First-principles data

Within GGA-PBE, the (11-20) surface of hcp Re (space group P63/mmc) (6.9 Å film) is found to have a work function of 4.64 eV. Experiment gives it a work function of 5.08 eV (single crystal, (11-20) face, clean surface, field emission). The (001) facet of monoclinic PdNiSi2 (space group P21/m, no. 11) (17.5 Å film) was studied in r²SCAN, where its work function equals 4.67 eV. Within GGA-PBE, the (10-10) facet of hexagonal HfNi2Sb (space group P63/mmc, no. 194) (7.3 Å film) is found to have a work function of 3.92 eV. Within GGA-PBEsol, the (100) surface of Ni3Fe (space group I4/mmm) (5.2 Å film) is found to have a work function of 4.84 eV. The (100) facet of monoclinic ScTaGa2Si2 (space group C2, no. 5) (6.7 Å film) was studied in GGA-PBE (remark: doubtful: the cell's symmetry or starting geometry may have kept it from a lower structure), where its work function equals 3.98 eV. Within LDA, an atomically thin sheet of 1T'-molybdenum ditelluride (1 layer) is found to have a work function of 4.72 eV. In the lab, MoTe2 (1T' (monoclinic), P21/m) shows a work function of 4.5 eV (film, UPS). The (100) facet of orthorhombic Nb2CTe (space group Imm2, no. 44) (9.6 Å film) was studied in GGA-PBE, where its work function equals 4.29 eV. Within PW91, the (001) facet of cubic W4GaS8 (space group F-43m, no. 216) (4.9 Å film) is found to have a work function of 4.42 eV. Within GGA-PBE, the (111) facet of aluminum (Al) (11.7 Å film) is found to have a work function of 4.10 eV. As measured, the (111) surface of Al (Fm-3m) has a work function of 4.24 eV (fcc, (111) face). The As(S) defect in a sheet of ordered GeSe0.75S0.25 (1 in 4) was studied in GGA-PBE, where its work function equals 4.75 eV. A (010) film of FeSb2 (about 13 Å thick, with P for the outermost Sb) was studied in GGA-PBEsol, where its work function equals 4.69 eV. The (010) facet of monoclinic AgCuS2 (space group P21/c, no. 14) (4.8 Å film) was studied in PBE+D3(BJ), where its work function equals 5.80 eV. A slab model of the (110) surface of Ti2HgSn (about 7 Å thick ({101} on the underlying tetragonal axes)) was studied in GGA-PBEsol, where its work function equals 4.28 eV. Within GGA-PBE, the (100) facet of orthorhombic ordered Zr0.5Ti0.5Si (space group Pmn21, no. 31) (3.7 Å film) is found to have a work function of 3.76 eV. Within GGA-PBEsol, the (010) facet of orthorhombic ordered W0.25Mo0.75 (space group Cmmm, no. 65) (8.9 Å film) is found to have a work function of 4.78 eV. Within GGA-PBE, the (10-10) facet of C14 Laves phase Be2Cr (3.6 Å film) (remark: doubtful) is found to have a work function of 4.56 eV. Within GGA-PBE, the (110) facet of tetragonal ordered Al0.5Ga0.5As (space group P4/mmm, no. 123) (13.4 Å film) is found to have a work function of 4.66 eV. Within LDA, a sheet of TaSnSe4 (space group P2/m) (1 layer) is found to have a work function of 5.59 eV. An atomically thin sheet of rhombohedral TlGaSeTe (space group R3m, no. 160) (2 layers) was studied in PBE+D3(BJ) (remark: doubtful), where its work function equals 4.77 eV. The (001) facet of FeSi-type ruthenium monosilicide (16.6 Å film) was studied in HSE, where its work function equals 4.75 eV. The (001) surface of PtGa (space group P213) (9.9 Å film) was studied in GGA-PBE, where its work function equals 4.59 eV. Within revPBE, the (11-20) surface of Y2CH2 (space group P-3m1) (5.4 Å film) (remark: doubtful) is found to have a work function of 2.44 eV. Within GGA-PBE, the (111) facet of cubic NaPb3 (space group Pm-3m, no. 221) (16.8 Å film) is found to have a work function of 3.43 eV. The (100) facet of tetragonal LaNiBP (space group P4/nmm, no. 129) (8.1 Å film) was studied in GGA-PBE, where its work function equals 3.21 eV.